First-principles data

formula & space group & system & functional & remark & result & observed \\
\hline
trigonal intermetallic V2Tc & P-3m1 & - & r²SCAN & - & shear elastic modulus 101 GPa; Young's modulus E 267 GPa & - \\
K2NiF4-type calcium orthogermanate & I4/mmm & (110) facet & r²SCAN & - & surface energy σ 1.08 J/m2 & - \\
tetragonal Hg3CdS4 (mercury cadmium sulfide) & I-42m & - & r²SCAN+rVV10 & - & K0 62 GPa & - \\
monoclinic LaRb2Sb4O12F & C2/m & - & HSE06 & - & calculated E_gap 4.18 eV & - \\
rhombohedral Be4GeSi2BC3N & R3m & (10-17) facet & r²SCAN & may be polar & surface energy σ 2.07 J/m2 & - \\
cubic ScV2O4 (scandium vanadium oxide) & Fd-3m & - & r²SCAN & - & K0 189 GPa & - \\
tetragonal Ga4Ni8Fe2TiGe & P4/mmm & (221) facet & r²SCAN & - & surface energy σ 1.83 J/m2 & - \\
YAgZnAs2 & P3m1 & (11-20) surface & r²SCAN & - & surface energy σ 0.81 J/m2 & - \\
TlInW2O8 & P-3m1 & - & r²SCAN+rVV10 & - & shear elastic modulus 18 GPa; Young's modulus E 47 GPa & - \\
tetragonal Ta2Cu4La2Ba4O17 & P4/mmm & (102) facet & r²SCAN & - & surface energy σ 1.22 J/m2 & - \\
Zn7B36N36 & Cm & - & r²SCAN & - & net magnetization 0.00 μB/atom & - \\
Na4MgGa2SnO8 & P2/m & - & r²SCAN+rVV10 & - & shear elastic modulus 81 GPa; Young's modulus E 199 GPa & - \\
hexagonal Sr10As6O26 & P-6 & - & HSE06 & - & calculated minimum direct band gap 3.99 eV; calculated Eg (with SOC) 3.98 eV & - \\
NiAlO(AsO4) & P-1 & - & r²SCAN+U & - & shear elastic modulus 84 GPa; Young's modulus E 209 GPa & - \\
TlBiGe2O6 & P-1 & - & r²SCAN & - & crystallographic density Dx 7.00 g/cc; energy above the lowest-energy combination of other phases 55 meV atom⁻¹; cohesive energy Ec 4.44 eV/atom & - \\
orthorhombic intermetallic Li7SrCo10Al12 & Amm2 & - & r²SCAN & the magnetic order is undecided & net magnetization 0.07 μB/atom & - \\
FeB-type PtY & Pnma & - & r²SCAN & - & E_form -1.36 eV/atom & formation enthalpy = -208 kJ/mol (powder, direct synthesis calorimetry at 1473 K) \\
tetragonal intermetallic NaZr2In3 & P4/mmm & - & r²SCAN+rVV10 & - & V/N 22.8 Å³/atom & - \\
ZnNiSi2O6 & C2/c & - & r²SCAN+U & - & V/N 10.2 Å³/atom & - \\
cubic intermetallic LiTb6Mg22 & Fm-3m & - & r²SCAN & 4f moments left out & net magnetization 0.00 μB/atom & - \\
monoclinic Sc2NiGe6 (scandium nickel germanide) & C2/m & (111) facet, spin-restricted & r²SCAN+rVV10 & - & work function 4.51 eV & - \\
Ag2TeO4 & Fd-3m & - & r²SCAN & - & E_form -0.57 eV/atom & - \\
tetragonal ZnPt2Ru3O12 (zinc platinum ruthenium oxide) & P-42_1m & - & r²SCAN & - & max. atomic moment 1.25 Bohr magnetons; μ_0M_s 0.00 T; absolute spin polarisation at the Fermi level 0.00 % & - \\
hexagonal W3TiKSi8N16 & P-6m2 & (0001) facet & the study of adsorption in HSE06+D4 (starting from r²SCAN's structures) & - & HSE06+D4 adsorption energy of oxygen 2.98 eV & - \\
Zr2ON2 & Pnma & - & PBEsol & - & shear elastic modulus 119 GPa; Young's modulus E 306 GPa & - \\
monoclinic Li3Zn4NbS8 (lithium zinc niobium sulfide) & P2 & (110) facet & r²SCAN & may be polar & surface energy σ 0.77 J/m2 & - \\
hexagonal Sn2In3K2B4N4 & P-6m2 & - & r²SCAN & - & E_form -0.77 eV/atom & - \\
monoclinic Ga3AlO6 (gallium aluminum oxide) & Cm & - & HSE06 & - & E_form -2.25 eV/atom & - \\
cubic Al12Sr8SbO24I & P-43m & (110) facet & r²SCAN & may be polar & surface energy σ 1.15 J/m2 & - \\
monoclinic intermetallic Pd3Cu2Au10 & Cm & (001) facet, slab: large & RPBE & - & DFT (RPBE) adsorption energy for H* 0.15 eV; DFT (RPBE) adsorption energy for O* 1.95 eV; RPBE adsorption energy difference E_ads(H) − E_ads(O) -1.79 eV & - \\
Ca4NiSn8P8 & R-3m & - & HSE06 & - & calculated E_gap 0.00 eV & - \\
rhombohedral calcium manganite (CaMnO3) & R-3c & - & r²SCAN+U & - & max. atomic moment 2.52 Bohr magnetons; μ_0M_s 0.00 T; energy change from FM to the most stable non-FM ordering -33 meV per magnetic atom & CaMnO3 (perovskite, Pnma): ordered moment = 2.6 μB (for Mn, neutron diffraction) \\